- monoclinic In2O3 (space group No. 12): r2SCAN mean atomic volume 12.2 Å³ per atom; vs lab value: In2O3 (R-3c): volume = 12.61 Å³/atom (diffraction)
- tetragonal CsRbCa2P2 (space group No. 99): r2SCAN mean atomic volume 34.1 Å³ per atom